Crystal, Space group, Case, measured, Functional, Remark, Result
rock-salt ZrN, Fm-3m, +3% uniaxial strain along [111], unstrained ZrN (Fm-3m): volume = 11.99 Å³/atom (diffraction), PBEsol, -, volume 12 A^3/atom
TaWS₈, P422, -, -, r²SCAN, -, density of electronic states g(E) within roughly 0.2 eV on either side of the Fermi level 0.220 states/eV per atom
ordered ZnTe₀.₂₅Se₀.₇₅, P-43m, -, -, PBEsol, -, lowest optical phonon frequency at Γ (imaginary shown as negative) 65.16 1/cm; optical birefringence (extraordinary minus ordinary) 0.000
MgGe₂SiO₅, P3m1, -, -, HSEsol, "doubtful: the step to a band edge, which was taken from another method's bands, may not hold here", theoretical smallest valence-to-conduction band gap at the same k-point 1.255 eV
CoZnOTe, R3m, -, -, optB86b-vdW, doubtful: it includes the strain energy of another functional's geometry, formation enthalpy -0.6 eV per atom
Zr₂TiSiO₈, I-4m2, "+2% biaxial strain in the (001) plane, other dimensions held", -, B3LYP, -, theoretical smallest valence-to-conduction band gap at the same k-point 5.358 eV
Co₂NiAg, R3m, -, -, PBE, doubtful: it includes the strain energy of another functional's geometry, formation enthalpy 0.2 eV per atom
ordered Ge₀.₇₅Sn₀.₂₅, P-4m2, -, -, vdW-DF, -, formation enthalpy 0.0 eV per atom
AgZr₂, Fd-3m, -, -, PBE, -, formation enthalpy 0.0 eV per atom
MnZnTe2, P-4m2, -, -, PBEsol, not the ground state; doubtful, density of electronic states g(E) within roughly 0.2 eV on either side of the Fermi level 0.151 states/eV per atom; spin polarisation in the vicinity of the Fermi level -18.16 %
MgCuZn₂, Fm-3m, -, -, PET-OMat-S (machine-learned potential), -, lowest optical phonon frequency at Γ (imaginary shown as negative) 119.9 1/cm
ordered Sc₀.₅Ga₀.₅N, P4/mmm, -, -, HSE06, -, theoretical VBM–CBM gap 0.6 eV
PbPdCo₂O₄, P2/m, +0.75% uniaxial strain along [010], -, PET-OMat-S (machine-learned potential), -, volume 12 A^3/atom
MnTe, P63/mmc, at 2 GPa, -, PBEsol, doubtful, density of electronic states g(E) within roughly 0.2 eV on either side of the Fermi level 0.518 states/eV per atom
Cs2Tl2Br3Cl3, Fmm2, -, -, revTPSS, -, formation enthalpy -1.3 eV per atom
β-tridymite SiO₂, P6₃/mmc, +1.5% shear strain between [0001] and [1-100], -, PBE, -, nearest-neighbor distance averaged over all atoms 1.615 angstrom; shortest Si–X distance (X in the first shell) 1.614 angstrom; d_max from Si to its first coordination shell 1.619 angstrom